First-principles data

With MACE-MPA-0 (machine-learned potential), we obtain for CoRh (space group C2/m) an isotropic shear modulus μ (Hill approximation) of 111.5 GPa, an isotropic Young's modulus in the Voigt–Reuss–Hill (VRH) scheme of 286.1 GPa, a Poisson's ratio from the Hill-averaged bulk and shear moduli of 0.283, a v<sub>L</sub> (polycrystal) of 5.941 km/s, a v<sub>t</sub> (polycrystal) of 3.268 km/s and a Debye temperature derived from elastic moduli of 462.7 K.
With PET-OMat-S (machine-learned potential), we obtain for CoMnNiPt (space group P4mm) (remark: doubtful: it relaxed to a cell whose proportions differ from the given one's by over 8%) an isotropic shear modulus μ (Hill approximation) of 63.94 GPa, an isotropic Young's modulus in the Voigt–Reuss–Hill (VRH) scheme of 171.4 GPa, a c<sub>11</sub> of 240.9 GPa, a c<sub>12</sub> of 155.2 GPa, a c<sub>13</sub> of 163.2 GPa and a c<sub>33</sub> of 185.1 GPa.
Calculations on Cd3HgSe3Te (space group P3m1) with Stillinger-Weber (force field) yield an isotropic shear modulus μ (Hill approximation) of 24.34 GPa, an isotropic Young's modulus in the Voigt–Reuss–Hill (VRH) scheme of 62.66 GPa, a c<sub>11</sub> of 80.98 GPa, a c<sub>12</sub> of 32.38 GPa, a c<sub>13</sub> of 31.14 GPa and a c<sub>33</sub> of 90.61 GPa.
With SevenNet-l3i5 (machine-learned potential), we obtain for B2 ruthenium aluminide an isotropic shear modulus μ (Hill approximation) of 64.58 GPa, an isotropic Young's modulus in the Voigt–Reuss–Hill (VRH) scheme of 175.6 GPa, a c<sub>11</sub> of 329.3 GPa, a c<sub>12</sub> of 147.6 GPa, a c<sub>44</sub> of 51.26 GPa and a Poisson's ratio from the Hill-averaged bulk and shear moduli of 0.359. When RuAl (Pm-3m) is measured, the shear modulus is 106 GPa (polycrystal, experimental column of Table 8), the Young's modulus is 267 GPa and the Poisson's ratio is 0.28 (polycrystal, experimental column of Table 8).
Calculations on Si (space group Ia-3) with GGA-PBE yield an isotropic shear modulus μ (Hill approximation) of 62.12 GPa, an isotropic Young's modulus in the Voigt–Reuss–Hill (VRH) scheme of 149.1 GPa, a ΔE (vs. C2/m phase) of 89.24 meV per atom, a Poisson's ratio from the Hill-averaged bulk and shear moduli of 0.200, a H<sub>V</sub> (empirical estimate) of 9.381 GPa and a v<sub>L</sub> (polycrystal) of 8.118 km/s. In experiments on Si (Fd-3m), the shear modulus is 67 GPa (polycrystal, 298 K), the Vickers hardness is 12 GPa and the longitudinal speed of sound is 8.43 km/s (approximate). In experiments on Si (diamond cubic, Fd-3m), the Poisson's ratio is 0.28 (300 K, (100) orientation). In experiments on Si (phase not stated), the Young's modulus is 160 GPa (polycrystal, microscale structure).
Calculations on MgZnCo4O8 (space group F-43m) with SevenNet-0+D3(BJ) (machine-learned potential) yield an isotropic shear modulus μ (Hill approximation) of 54.09 GPa, an isotropic Young's modulus in the Voigt–Reuss–Hill (VRH) scheme of 152.4 GPa, a c<sub>11</sub> of 324.8 GPa, a c<sub>12</sub> of 256.1 GPa and a c<sub>44</sub> of 73.37 GPa.
With EAM (force field), we obtain for CuTa (space group P4/nmm) (remark: doubtful: it relaxed to a cell whose proportions differ from the given one's by over 8%) an isotropic shear modulus μ (Hill approximation) of 30.29 GPa, an isotropic Young's modulus in the Voigt–Reuss–Hill (VRH) scheme of 83.34 GPa, a c<sub>11</sub> of 116.9 GPa, a c<sub>12</sub> of 111.1 GPa, a c<sub>13</sub> of 101.9 GPa and a c<sub>33</sub> of 145.7 GPa.
Calculations on CrHf<sub>5</sub>N<sub>6</sub> (space group P4/mmm) with MACE-MPA-0 (machine-learned potential) yield an isotropic shear modulus μ (Hill approximation) of 112.1 GPa, an isotropic Young's modulus in the Voigt–Reuss–Hill (VRH) scheme of 295.2 GPa, a c<sub>11</sub> of 419.7 GPa, a c<sub>12</sub> of 210.4 GPa, a c<sub>13</sub> of 166.9 GPa and a c<sub>33</sub> of 498.8 GPa.
With CHGNet 0.3.0 (machine-learned potential), we obtain for gallium(III) phosphide (space group R-3m) an isotropic shear modulus μ (Hill approximation) of 16.49 GPa, an isotropic Young's modulus in the Voigt–Reuss–Hill (VRH) scheme of 45.25 GPa, a c<sub>11</sub> of 87.34 GPa, a c<sub>12</sub> of 48.98 GPa, a c<sub>13</sub> of 42.80 GPa and a c<sub>33</sub> of 85.69 GPa. When GaP (F-43m) is measured, the shear modulus is 56.5 GPa. When GaP (zincblende, F-43m) is measured, the Young's modulus is 142.9 GPa (isotropic polycrystal average).
Calculations on zincblende boron arsenide with GFN1-xTB (tight binding) yield an isotropic shear modulus μ (Hill approximation) of 129.0 GPa, an isotropic Young's modulus in the Voigt–Reuss–Hill (VRH) scheme of 304.2 GPa, a c<sub>11</sub> of 289.8 GPa, a c<sub>12</sub> of 91.97 GPa and a c<sub>44</sub> of 154.1 GPa. Measurements on it find a shear modulus of 128 GPa (zincblende, single crystal, averaged), a Young's modulus of 388 GPa (cubic, single crystal), a C11 of 285 GPa (zinc blende, single crystal, surface acoustic waves and picosecond ultrasonics), a C12 of 79.5 GPa (zinc blende, single crystal, from C11 and literature bulk modulus) and a C44 of 149 GPa (cubic, single crystal, 298 K).
Calculations on As<sub>2</sub>B<sub>7</sub>N<sub>2</sub>P<sub>3</sub> (space group Imm2) with GFN1-xTB (tight binding) yield an isotropic shear modulus μ (Hill approximation) of 137.0 GPa, an isotropic Young's modulus in the Voigt–Reuss–Hill (VRH) scheme of 330.6 GPa, a Poisson's ratio from the Hill-averaged bulk and shear moduli of 0.206, a H<sub>V</sub> (empirical estimate) of 20.69 GPa, a v<sub>L</sub> (polycrystal) of 9.748 km/s and a v<sub>t</sub> (polycrystal) of 5.931 km/s.
With GGA-PBE, we obtain for FeSi-type ruthenium monosilicide (space group P2<sub>1</sub>3) an isotropic shear modulus μ (Hill approximation) of 100.7 GPa, an isotropic Young's modulus in the Voigt–Reuss–Hill (VRH) scheme of 259.9 GPa, a c<sub>11</sub> of 292.8 GPa, a c<sub>12</sub> of 163.3 GPa and a c<sub>44</sub> of 135.4 GPa.
With PET-OMat-S (machine-learned potential), we obtain for TiNb4Ru5 (space group P4/mmm) an isotropic shear modulus μ (Hill approximation) of 61.43 GPa, an isotropic Young's modulus in the Voigt–Reuss–Hill (VRH) scheme of 168.7 GPa, a c<sub>11</sub> of 316.6 GPa, a c<sub>12</sub> of 168.4 GPa, a c<sub>13</sub> of 184.2 GPa and a c<sub>33</sub> of 288.9 GPa.
Calculations on aluminum antimonide (space group F-43m) with GGA-PBE yield an isotropic shear modulus μ (Hill approximation) of 29.22 GPa, an isotropic Young's modulus in the Voigt–Reuss–Hill (VRH) scheme of 73.09 GPa, a c<sub>11</sub> of 76.51 GPa, a c<sub>12</sub> of 35.12 GPa and a c<sub>44</sub> of 36.81 GPa. As measured, it has a shear modulus of 32.5 GPa (isotropic average), a Young's modulus of 79.4 GPa (zincblende, isotropic polycrystal average), a C11 of 89.4 GPa (cubic ZnS structure), a C12 of 44.27 GPa (single crystal, 300 K) and a C44 of 40.8 GPa.
With GGA-PBEsol, we obtain for cubic zirconium dioxide an isotropic shear modulus μ (Hill approximation) of 111.0 GPa, an isotropic Young's modulus in the Voigt–Reuss–Hill (VRH) scheme of 290.8 GPa, a ΔE (vs. P21/c phase) of 47.93 meV per atom, a Poisson's ratio from the Hill-averaged bulk and shear moduli of 0.310 and a v<sub>L</sub> (polycrystal) of 7.995 km/s. Experimentally, it has a Young's modulus of 210 GPa (cubic) and a Poisson's ratio of 0.31 (cubic, 298 K). Experimentally, ZrO2 (monoclinic, P21/c) has a shear modulus of 96.3 GPa (polycrystal, 298 K). Experimentally, ZrO2 (phase not stated) has a longitudinal speed of sound of 7020 m/s (ceramic, sample density 5.70 g/cm3).
Calculations on Al<sub>3</sub>CoNiPt (space group P4mm) with PET-OMat-S (machine-learned potential) yield an isotropic shear modulus μ (Hill approximation) of 64.22 GPa, an isotropic Young's modulus in the Voigt–Reuss–Hill (VRH) scheme of 171.3 GPa, a c<sub>11</sub> of 235.2 GPa, a c<sub>12</sub> of 121.7 GPa, a c<sub>13</sub> of 157.2 GPa and a c<sub>33</sub> of 200.6 GPa.
With SevenNet-l3i5 (machine-learned potential), we obtain for Nb<sub>2</sub>S<sub>5</sub> (space group I4/mmm) (remark: doubtful: it relaxed to a cell whose proportions differ from the given one's by over 8%) an isotropic shear modulus μ (Hill approximation) of 8.67 GPa, an isotropic Young's modulus in the Voigt–Reuss–Hill (VRH) scheme of 24.64 GPa, a c<sub>11</sub> of 61.00 GPa, a c<sub>12</sub> of 59.11 GPa, a c<sub>13</sub> of 39.59 GPa and a c<sub>33</sub> of 74.68 GPa.
Calculations on CoFe<sub>7</sub> (space group C2/m) with MACE-MPA-0 (machine-learned potential) yield an isotropic shear modulus μ (Hill approximation) of 99.71 GPa, an isotropic Young's modulus in the Voigt–Reuss–Hill (VRH) scheme of 258.9 GPa, a Poisson's ratio from the Hill-averaged bulk and shear moduli of 0.298, a v<sub>L</sub> (polycrystal) of 6.629 km/s, a v<sub>t</sub> (polycrystal) of 3.555 km/s and a Debye temperature derived from elastic moduli of 518.6 K.
Calculations on rutile stannic oxide (space group P4<sub>2</sub>/mnm) with r²SCAN yield an isotropic shear modulus μ (Hill approximation) of 100.8 GPa, an isotropic Young's modulus in the Voigt–Reuss–Hill (VRH) scheme of 260.5 GPa, a c<sub>11</sub> of 260.4 GPa, a c<sub>12</sub> of 174.8 GPa and a c<sub>13</sub> of 151.0 GPa. As measured, SnO2 (P42/mnm) has a shear modulus of 101.8 GPa (rutile), a Young's modulus of 263 GPa (298 K), a C11 of 261.7 GPa (cassiterite (rutile structure), 298 K), a C12 of 177.2 GPa (cassiterite (rutile structure), 298 K) and a C13 of 155.5 GPa (cassiterite (rutile structure), 298 K).
With PBEsol+D3(BJ), we obtain for wurtzite indium(III) arsenide (space group P6<sub>3</sub>mc) (remark: doubtful) an isotropic shear modulus μ (Hill approximation) of 23.55 GPa, an isotropic Young's modulus in the Voigt–Reuss–Hill (VRH) scheme of 62.70 GPa, a c<sub>11</sub> of 94.78 GPa, a c<sub>12</sub> of 52.89 GPa, a c<sub>13</sub> of 35.90 GPa and a c<sub>33</sub> of 117.6 GPa. Experiment gives InAs (F-43m) a shear modulus of 28 GPa and a Young's modulus of 76 GPa (polycrystal).
With LDA, we obtain for In<sub>4</sub>SSe<sub>2</sub>Te (space group R3m) an isotropic shear modulus μ (Hill approximation) of 16.21 GPa, an isotropic Young's modulus in the Voigt–Reuss–Hill (VRH) scheme of 41.89 GPa, a c<sub>11</sub> of 68.52 GPa, a c<sub>12</sub> of 23.29 GPa, a c<sub>13</sub> of 21.13 GPa and a c<sub>33</sub> of 42.33 GPa.
Calculations on Ge<sub>3</sub>Si<sub>3</sub>Sn<sub>2</sub> (space group P3m1) with GGA-PBEsol (remark: doubtful) yield an isotropic shear modulus μ (Hill approximation) of 25.89 GPa, an isotropic Young's modulus in the Voigt–Reuss–Hill (VRH) scheme of 68.86 GPa, a c<sub>11</sub> of 100.2 GPa, a c<sub>12</sub> of 68.54 GPa, a c<sub>13</sub> of 30.58 GPa and a c<sub>33</sub> of 147.7 GPa.
With PET-MAD-S 1.6 (machine-learned potential), we obtain for cubic thallium(I) iodide an isotropic shear modulus μ (Hill approximation) of 8.77 GPa, an isotropic Young's modulus in the Voigt–Reuss–Hill (VRH) scheme of 22.58 GPa, a c<sub>11</sub> of 34.51 GPa, a c<sub>12</sub> of 9.31 GPa, a c<sub>44</sub> of 6.85 GPa and a Poisson's ratio from the Hill-averaged bulk and shear moduli of 0.287.
With MACE-MPA-0 (machine-learned potential), we obtain for KBiZr2O6 (space group C2/m) an isotropic shear modulus μ (Hill approximation) of 30.78 GPa and an isotropic Young's modulus in the Voigt–Reuss–Hill (VRH) scheme of 82.63 GPa.